Crystal  Symmetry  System  experiment  Theory  Remark  Theoretical electronic band gap [eV]
monoclinic SnTaHfSe6  Cm, no. 8  freestanding sheet, 1L  -  optB88-vdW  -  0.0
rhombohedral Al4RhIr2Ca(10-10) surface  R-3m, no. 166  4.9 Å thick film  -  HSE06  -  0.0
RbCdBiCl6  P312  -  -  r2SCAN  -  4.5
cubic Zn2AuTi(110) surface  F-43m, no. 216  6.6 Å thick film  -  rev-vdW-DF2  -  0.0
orthorhombic Pd2GdSi  Pnma, no. 62  -  -  HISS  -  0.0
monoclinic Sn4AgAuNi2  C2/m, no. 12  -  -  LDA  -  0.0
tetragonal Sn3Nb4  I4/mmm, no. 139  -  -  rev-vdW-DF2  -  0.0
tetragonal Al3Mo5(001) surface  I4/mcm, no. 140  6.6 Å thick film  -  HSE06  -  0.0
rhombohedral AgAu2PdCa4(11-20) surface  R-3m, no. 166  10.1 Å thick film  -  HSE06  -  0.0
trigonal RuKTeO6  P312, no. 149  -  -  PBEsol+DMFT  not the ground state  1.0
monoclinic Pd2Co(001) surface  C2/m, no. 12  17.8 Å thick film  -  r2SCAN  -  0.0
NaKGe2As2  -  slab cut parallel to the (11-20) plane, t ≈ 8 Å, outermost Na atoms replaced with Ag  -  LDA  doubtful: the cells may differ in a second way, such as a distortion that only some of them made, so their differences needn't come from the stated change  0.5
cubic SnNi2U(110) surface  Fm-3m, no. 225  4.5 Å thick film  -  PBEsol  -  0.0
MgPd2Cu  Fm-3m  -  -  HSE06  -  0.0
cubic AgPd2Sb(110) surface  Fm-3m, no. 225  4.6 Å thick film  -  r2SCAN  -  0.0
cubic Ni8N(111) surface  Fm-3m, no. 225  12.3 Å thick film  -  r2SCAN+rVV10  -  0.0
trigonal Tl6AsPO8  P3, no. 143  -  -  B3LYP  -  4.0
tetragonal AlPt2ScCa  I-4m2, no. 119  -  -  r2SCAN+SOC  -  0.0
monoclinic Ga2V4BC  Pm, no. 6  -  -  r2SCAN  -  0.0
rhombohedral PtSe2  R-3m, no. 166  freestanding sheet, 1L  PtSe2 (layered 1T, P-3m1): band gap 1.8 eV (monolayer, scanning tunneling spectroscopy)  vdW-DF  -  1.5
tetragonal Li4OBr2(100) surface  I4/mmm, no. 139  9.7 Å thick film  -  PBEsol  -  3.9
orthorhombic Sn2Ge3SeTe4  Imm2, no. 44  -  -  PBEsol  -  0.0
triclinic GeSn2C3  P1, no. 1  -  -  r2SCAN+rVV10  -  0.0
cubic RuTiSrBaO6  F-43m, no. 216  -  -  HSE06  -  0.0